First-principles data

According to rMS-RPBEl, the (11-20) facet of CdAgNaSe2 (P3m1) (d_slab = 6.5 Å) has an E_vac − E_CBM of 3.24 eV.
At the MACE-MPA-0 (machine-learned potential) level, Al8Mn4ScHf (P4/mmm) shows a volume per atom of 15.0 A^3/atom.
According to BEEF-vdW, the neutral point defect Ag_{Au} (next to 6 Ba and 1 Pd) in AgAu2PdBa6 (R3) (relative to the pure elements, supercell of 30 atoms) (remark: doubtful: it includes the strain energy of another functional's geometry) has an energy of formation of 1.12 eV.
According to HSE06, the neutral point defect Ni_{Pt} (next to 4 Fe and 8 Pt) in Ni4Pt5Fe4 (P-1) (relative to the pure elements, supercell of 26 atoms) (remark: doubtful: it includes the strain energy of another functional's geometry) has an energy of formation of 0.07 eV.
According to r2SCAN, the (10-10) facet of SnRhLu (P-62m) (d_slab = 19.5 Å) has an E_vac − E_F of 3.87 eV.
At the PBEsol level, Bi substituting for Te in Sr2OTe (P4/nmm) (1 in 8) shows a total magnetization of the cell of 1 μB.
According to rev-vdW-DF2, Ir5Mo (C2/m) (remark: doubtful: it includes the strain energy of another functional's geometry) has a formation enthalpy of -0.18 eV atom⁻¹.
According to HSE06, the (11-20) facet of GaCrTaC (P-3m1) (d_slab = 6.0 Å) (remark: doubtful: it includes the strain energy of another functional's geometry) has a surface energy σ of 1.64 J m⁻².
At the HSE06 level, the (100) facet of RhCuLaGe2 (I-4m2) (d_slab = 8.4 Å) shows a mean density of states in a window of roughly ±0.2 eV centred on E_F of 0.398 states/eV per atom.
According to rVV10, MnPbBr4 (P2/m) (remark: doubtful) has a harmonic average of the effective mass of holes over crystal directions of 1.504 mₑ.
According to HISS, the (100) surface of Ba2CuGe2O7 (P-421m) (4.2 Å film) has a maximum atom-resolved spin moment of 0.751 μB.
At the HSE06 level, Pt substituting for Cu (site 3 of 4) in Mg3Cu8Zn (Cm) (1 in 24) (remark: doubtful: it includes the strain energy of another functional's geometry) shows a substitution energy E_sub of -1.39 eV.
At the HSE06 level, a neutral Lu-on-Na antisite in NaCaLuH6 (P-6) (54-atom cell) shows a calculated largest energy gap near the Fermi level of 4.118 eV and a calculated electronic gap between occupied and empty levels of 0.000 eV.
According to PET-OMat-S (machine-learned potential), the neutral point defect N_{i} in Rh4MgGe6 (I-42m) (relative to the pure elements, supercell of 33 atoms) has an energy of formation of 1.12 eV.
According to HSE06, the (100) surface of Sc2Cu2Zn3 (C2/m) (8.3 Å film) has an E_vac − E_F of 3.34 eV.
At the PBEsol level, the point defect Al_{Zn} in Sn2Zn2Rb3Cs (Pm) (1/8 substitution) (remark: doubtful: the moment doesn't fit the electron count, so bands are partly filled on this k-mesh) shows a calculated largest energy gap near the Fermi level of 0.211 eV and a calculated electronic gap between occupied and empty levels of 0.000 eV.
According to LDA, a neutral Si vacancy (11-fold site) in Ta2Ru3Si2 (R3m) (28-atom cell) has a calculated electronic gap between occupied and empty levels of 0.000 eV.
According to HISS, RhCoTe2Br2 (Pm) has a conduction-band effective mass of 0.45 mₑ.
At the MACE-MPA-0 (machine-learned potential) level, Bi2Rb2O5 (P1) (remark: doubtful: the cells may differ in a second way, such as a distortion that only some of them made, so their differences needn't come from the stated change) shows an incompressibility of 23 GPa.
At the r2SCAN+SOC level, Pd2YSi2 (I4/mmm) shows a calculated bandgap energy of 0.00 eV. When it is measured, the band gap is 0 eV (a metal, no gap).
According to HSE06, LiCu3TiTe4 (P-43m) has a lowest photon energy hν with α ≥ 10 μm⁻¹ of 2.372 eV, an optical reflectance for 589 nm light of 31.63 %, a refractive index n (λ = 589 nm) of 3.570, an optical constant k at λ = 589 nm of 0.009, a refractive index n (λ = 193 nm) of 2.158 and an optical constant k at λ = 193 nm of 1.444.
According to r2SCAN, O substituting for F (site 1 of 2) in Ba2CdSe2F2 (P-4m2) (1 in 8) has a calculated largest energy gap near the Fermi level of 2.472 eV and a calculated electronic gap between occupied and empty levels of 0.000 eV.
According to PBEsol, RbK2Nb3O9 (P3m1) has a VRH shear modulus G of 41.21 GPa, an isotropic Young's modulus in the Voigt–Reuss–Hill (VRH) scheme of 111.1 GPa, a highest zone-center phonon frequency of the computed cell of 861.1 cm⁻¹, a KNbO3–RbNbO3 mixing energy (R3m endmembers as reference) of 1.652 meV/atom, a VRH Poisson's ratio of 0.348 and a polycrystalline longitudinal sound velocity of 5.960 km/s.
At the HSE06 level, the (001) facet of GaPt3Fe (C2/c) (d_slab = 8.7 Å) shows a calculated bandgap energy of 0.00 eV.
According to BEEF-vdW, the (10-10) surface of HfNiGe (P63mc) (14.0 Å film) has an E_vac − E_F of 5.02 eV.
According to HSE06, Au5Cu (Cmmm) has a mean density of states in a window of roughly ±0.2 eV centred on E_F of 0.214 states/eV per atom.
According to HSE06, the (100) surface of Pd4BiAs3 (Imm2) (9.7 Å film) (remark: doubtful: it includes the strain energy of another functional's geometry) has a surface energy σ of 0.65 J m⁻².
According to r2SCAN+rVV10, the neutral point defect V_{Ta} in WTaS2Se2 (P3m1) (24 atoms per supercell) has a mean density of states in a window of roughly ±0.4 eV centred on E_F of 0.248 states/eV per atom.
According to PBEsol, the (010) facet of Sn2AuCu2Ag (Cmcm) (d_slab = 18.9 Å) has a mean density of states in a window of roughly ±0.2 eV centred on E_F of 0.357 states/eV per atom.
According to r2SCAN, the (110) surface of Mn2CoZn (F-43m) (4.0 Å film) (remark: doubtful: it includes the strain energy of another functional's geometry) has a surface energy σ of 1.20 J m⁻².
At the AM05 level, the (100) facet of Al4InP5 (I-4) (d_slab = 17.5 Å) shows a valence band maximum below the vacuum level of 4.95 eV.
At the vdW-DF-cx level, the neutral point defect V_{Si} (site 2 of 7) in Sn4GeSi7 (Cm) (36 atoms per supercell) shows a mean density of states in a window of roughly ±0.4 eV centred on E_F of 0.175 states/eV per atom.